Compound	Symmetry	Case	lab value	Theory	Remark	IP [eV]
HgZnSSe(11-20) slab	#160	16.3 Å film	-	HSE06	-	6.2
InGa2As3(010) slab	#36	3.5 Å film	-	GGA-PBE	-	5.2
Li2VAlO4	-	(100) film, about 10 Å thick (on the ordered crystal's own axes)	-	r²SCAN	-	3.1
TiPt2S2Se4	-	2D slab	-	HSE06	doubtful	6.1
Sb4S3Te3	#8	2D slab, 1 layer	-	PBE+D3(BJ)	doubtful	5.8
NaBiCl4	-	2D slab	-	PBEsol+D3(BJ)	-	7.5
Ge2SSe	#11	2D slab, 1 layer	Ge2SSe (alloy, Pnma): ionisation energy = 5.6 eV (XPS)	rev-vdW-DF2	-	4.8
NaCl(110) slab	-	12.1 Å film	NaCl (Fm-3m): ionisation energy = 9 eV	HSE06@PBE	-	7.3
alpha-quartz SiO2(0001) slab	-	7.3 Å film	SiO2 (amorphous): ionisation energy = 9.4 eV	LDA	-	8.8
wurtzite InP(10-10) slab	-	14.6 Å film	InP (F-43m): ionisation energy = 5.7 eV (photoemission threshold)	GGA-PBEsol	-	5.1
Cd2SSe(010) slab	#26	7.3 Å film	-	PBEsol+D3(BJ)	-	5.7
LuF3(11-20) slab	#164	7.7 Å film	-	r²SCAN	-	8.5
HfTiO4(001) slab	#12	14.5 Å film	-	PBE+U	-	6.7
InGaAsSb	P3m1	(11-20) surface, 8.7 Å film	-	GGA-PBE	-	4.9
chalcopyrite ZnGeP2	I-42d	(110) surface, 5.8 Å film	-	GGA-PBEsol	-	5.4
2H-SnS2	P-3m1	sheet, 1 layer	SnS2 (P-3m1): ionisation energy = 6.54 eV	PBE+D3	-	6.9